DFT (PBE) predicts that ZrTiSi2 (#26) has an E_form of -0.83 eV/atom.

DFT-LDA predicts that MgTiO3 (#99) has an E_form of -3.04 eV/atom. In the lab, MgTiO3 (R-3) shows a formation enthalpy of -1572 kJ/mol (powder, 298 K, quoted from thermochemical tables).

PET-OMat-S (machine-learned potential) gives Al4PAsSb2 (#1) an E_form of -0.31 eV/atom.

r2SCAN meta-GGA predicts that YMn3Hf3Ge6 (#183) (remark: doubtful: it relaxed to a cell whose proportions differ from the given one's by over 8%) has an E_form of -0.34 eV/atom.

PBE+U predicts that Eu2AgSi3 (#70) has an E_form of -0.49 eV/atom.

PBE+D3(BJ) predicts that MoPF (#187) has an E_form of -0.58 eV/atom.

DFT (PBE) gives HfNbNi6 (#187) an E_form of -0.40 eV/atom.

LAK predicts that PdSe (#194) has an E_form of -0.24 eV/atom.

MACE-MPA-0 (machine-learned potential) predicts that RuNbO4 (#14) has an E_form of -1.92 eV/atom.

optB88-vdW predicts that GaAl5 (#12) (remark: doubtful: it includes the strain energy of another functional's geometry) has an E_form of 0.03 eV/atom.

DFT (PBEsol) gives Pb2CoCdO4 (#123) an E_form of -0.82 eV/atom.

DFT (PBEsol) gives C49 HfSi2 an E_form of -0.66 eV/atom.